Benchmark for Rb2CuBr2Cl2 (Cmce)

Volume: calculated: r²SCAN+U+rVV10 29.54 Å³/atom; PBEsol 29.37 Å³/atom; r²SCAN+rVV10 29.41 Å³/atom; PET-OMat-S (machine-learned potential) 32.12 Å³/atom; r2SCAN 30.56 Å³/atom | experiment: 30.52 Å³/atom (diffraction)
Band gap: calculated: r2SCAN 0.76 eV; LAK 0.97 eV; LDA 0.35 eV; r²SCAN+U+rVV10 1.15 eV; r²SCAN+rVV10 0.75 eV; HSE06 2.37 eV | experiment: 1.88 eV (optical gap, powder, called the band gap by the source)